First-principles data

At the PBE level, MnCoPd2 in Pmmm, orthorhombic (biaxial ε∥ = +2.4%, (100) plane) shows a magnetic moment of 1.60 μB per atom.
At the PBE level, TiGeC2 in P63mc (at 6 GPa) shows a lattice constant a of 3.252 Å, a lattice constant c of 10.82 Å, a density of 4.843 g/cm³, a mean distance to the nearest neighbour of 1.994 Å and a mean distance from the Ti site to its 4 nearest neighbours of 2.021 Å.
According to MACE-MPA-0 (machine-learned potential), Sc3Al2GaN6 in Pmm2, orthorhombic has a lowest optical phonon at the zone centre (negative if imaginary) of -69.59 cm⁻¹.
According to PBEsol, Al2PAs in R3m, rhombohedral has a static dielectric constant of 11.0.
According to MACE-MPA-0 (machine-learned potential), TaW2N3 in P-62c, hexagonal has a formation energy of -0.52 eV per atom.
According to rigid-ion Morse (force field), GeSi2O6 in C2, monoclinic has a volume of 13.7 Å³ per atom.
According to PBE+D3(BJ), Sb4S3Te3 in C2/m, monoclinic has a formation energy of -0.21 eV per atom.
At the PET-OMat-S (machine-learned potential) level, Pb6S5Se in P-3m1 (remark: without LO-TO splitting) shows a highest zone-center phonon of 223 cm⁻¹.
According to PBE, MnRh in Pm-3m, cubic has a volume of 14.0 Å³ per atom. In experiments on it, the volume is 14.10 Å³/atom (diffraction).
According to PET-OMat-S (machine-learned potential), CdGeNBi in P3m1 has an elastic constant C44 of 4.14 GPa and a Poisson's ratio (Hill average) of 0.384.
At the PBEsol level, AgTaO3 in R-3c, rhombohedral shows a mean electronic relative permittivity of 6.993 and a long-wavelength refractive index (mean over directions) of 2.644.
According to PET-MAD-S 1.6 (machine-learned potential), half-Heusler TiNiSi (biaxial ε∥ = -1.2%, (110) plane) has a lowest optical phonon at the zone centre (negative if imaginary) of 316.1 cm⁻¹.
According to PBE+rVV10L+U, ilmenite-type MnNiO3 (biaxial ε∥ = -0.8%, (0001) plane) has a largest spin moment on one atom of 2.972 μB. Experimentally, unstrained MnNiO3 (R-3) has an ordered moment of 2.2 μB (for Mn, neutron diffraction).
According to PBEsol, YGaAl4N6 in Cm, monoclinic (remark: doubtful) has a hole mass (harmonic mean over directions) of 4.650 m_e.
At the PBEsol level, MnNF in Pmn21 (+1% uniaxial strain along [001]) shows a computed band gap of 0.00 eV.
According to optB86b-vdW, TiMoSe4 in P-6m2 has a computed band gap of 0.00 eV.
According to PET-OMat-S (machine-learned potential), CuNiTe2 in R-3m, rhombohedral has an elastic constant C44 of 37.76 GPa, a Poisson's ratio (Hill average) of 0.356, a longitudinal speed of sound in a polycrystal of 3.749 km/s, a transverse speed of sound in a polycrystal of 1.771 km/s and an elastic Debye temperature of 220.1 K.
According to r2SCAN, EuSrHfZrO6 in F-43m, cubic (at 6 GPa) has a magnetic moment of 0.70 μB per atom.
According to BLYP, ZrPd in Pm-3m, cubic (cell parameters taken from TiPd) has a density of states within about 0.2 eV of the Fermi level of 1.072 states/eV per atom and a mean Fermi velocity of 5.492 10⁵ m/s.
According to HSE06, Hf3Bi in P63/mmc, hexagonal (cell parameters taken from Ti3Bi) has a computed band gap of 0.00 eV.
At the rev-vdW-DF2 level, AgPO3 in R3m, rhombohedral shows a lattice constant a of 5.510 Å, a lattice constant c of 7.799 Å, a density of 4.539 g/cm³ and a mean distance to the nearest neighbour of 1.693 Å.
At the PBEsol level, TiWCN in P3m1, trigonal ([0001] axis strained uniaxially by -1%) shows a lattice constant a of 2.893 Å, a lattice constant c of 5.505 Å, a density of 10.73 g/cm³, a mean distance to the nearest neighbour of 2.153 Å, a shortest distance from C to its first shell of neighbours of 2.138 Å and a longest distance from C to its first shell of neighbours of 2.183 Å.
According to r2SCAN, BiScO3 in Pm-3m, cubic has a computed smallest direct gap of 1.398 eV.
According to LDA, ScIn3N4 in Pm-3m, cubic (remark: doubtful: it includes the strain energy of another functional's geometry) has a formation energy of -0.55 eV per atom.